Simulation summary

InP (space group I4/m), under 2 GPa by PBEsol (remark: without LO-TO splitting) -> highest-frequency Γ mode without LO–TO splitting 366 cm⁻¹; vs measured: InP (zinc blende (B3), F-43m) at ambient pressure: highest zone-centre phonon = 306.9 cm⁻¹ (confocal micro-Raman)
CaMgSeS (space group Amm2), uniaxial [010] strain of -1.2% by PBEsol (remark: without LO-TO splitting) -> highest-frequency Γ mode without LO–TO splitting 349 cm⁻¹
Cd2Sn2BiAs3 (space group C2) by SOGGA (remark: without LO-TO splitting) -> highest-frequency Γ mode without LO–TO splitting 218 cm⁻¹
Ba2CuZn (space group R3m) by r2SCAN+D3(BJ) (remark: without LO-TO splitting) -> highest-frequency Γ mode without LO–TO splitting 142 cm⁻¹
CoPt3 (space group Pm-3m) by EAM (force field) (remark: without LO-TO splitting) -> highest-frequency Γ mode without LO–TO splitting 207 cm⁻¹
Mg3STe2 (space group P-3m1) by PBEsol (remark: without LO-TO splitting) -> highest-frequency Γ mode without LO–TO splitting 302 cm⁻¹
ordered ZnSe0.25Te0.75 (space group Pmm2) by N12 (remark: without LO-TO splitting) -> highest-frequency Γ mode without LO–TO splitting 203 cm⁻¹
NiPtAl2 (space group P4/mmm) by HSE06 (remark: without LO-TO splitting) -> highest-frequency Γ mode without LO–TO splitting 340 cm⁻¹
BaMgO2 (space group P3121) by PBEsol (remark: without LO-TO splitting) -> highest-frequency Γ mode without LO–TO splitting 625 cm⁻¹
La2Ni3Ge (space group P-6m2), under biaxial strain of +1% in the (0001) plane, other dimensions fixed by HSE06 (remark: without LO-TO splitting) -> highest-frequency Γ mode without LO–TO splitting 216 cm⁻¹
CaZnN (space group P42/mmc) by PBEsol (remark: without LO-TO splitting) -> highest-frequency Γ mode without LO–TO splitting 675 cm⁻¹
cubic Mg2Si, uniaxial [001] strain of -1.2% by WC (remark: without LO-TO splitting) -> highest-frequency Γ mode without LO–TO splitting 283 cm⁻¹; vs measured: unstrained Mg2Si (Fm-3m): highest zone-centre phonon = 266.9 cm⁻¹ (300 K, infrared-active TO mode)
TlCl2Br (space group Cm) by rev-vdW-DF2 (remark: without LO-TO splitting) -> highest-frequency Γ mode without LO–TO splitting 226 cm⁻¹
ScAl2N3 (space group P3m1) by PBEsol (remark: without LO-TO splitting) -> highest-frequency Γ mode without LO–TO splitting 765 cm⁻¹
CdZn4Se4Te (space group R3m), (11-20)-plane biaxial strain: -0.8% by r2SCAN (remark: without LO-TO splitting) -> highest-frequency Γ mode without LO–TO splitting 236 cm⁻¹
CdMgSSe (space group P-4m2) by PET-OMAD-S (machine-learned potential) (remark: without LO-TO splitting) -> highest-frequency Γ mode without LO–TO splitting 345 cm⁻¹
InSbS3 (space group Cmc21), uniaxial [010] strain of -1.2% by rVV10 (remark: without LO-TO splitting) -> highest-frequency Γ mode without LO–TO splitting 293 cm⁻¹
CuBC4N4 (space group P-43m), +1.2% biaxial strain in the (111) plane by PBEsol (remark: without LO-TO splitting) -> highest-frequency Γ mode without LO–TO splitting 2262 cm⁻¹
ScZrRhCu (space group F-43m), (001)-plane biaxial strain: +0.75% by PBEsol (remark: without LO-TO splitting) -> highest-frequency Γ mode without LO–TO splitting 238 cm⁻¹
Ni2Cu2Al (space group I4/mmm), -1% biaxial strain in the (001) plane by PET-OMat-S (machine-learned potential) (remark: without LO-TO splitting) -> highest-frequency Γ mode without LO–TO splitting 332 cm⁻¹
Ti3AlC (space group Pm-3m), (001)-plane biaxial strain: +2.4% by HSE06 (remark: without LO-TO splitting) -> highest-frequency Γ mode without LO–TO splitting 740 cm⁻¹
In3AlAs2Sb2 (space group Cmm2), -0.5% uniaxial strain along [010] by PBEsol (remark: without LO-TO splitting) -> highest-frequency Γ mode without LO–TO splitting 307 cm⁻¹
BS (space group P-3m1) by LDA (remark: without LO-TO splitting) -> highest-frequency Γ mode without LO–TO splitting 1055 cm⁻¹; vs measured: BS (rhombohedral layered r-BS, R-3m): highest zone-centre phonon = 1041 cm⁻¹ (powder, Raman scattering)
CrMo2Fe6Si3 (space group Immm) by SevenNet-0 (machine-learned potential) (remark: doubtful: it relaxed to a cell whose proportions differ from the given one's by over 8%; without LO-TO splitting) -> highest-frequency Γ mode without LO–TO splitting 334 cm⁻¹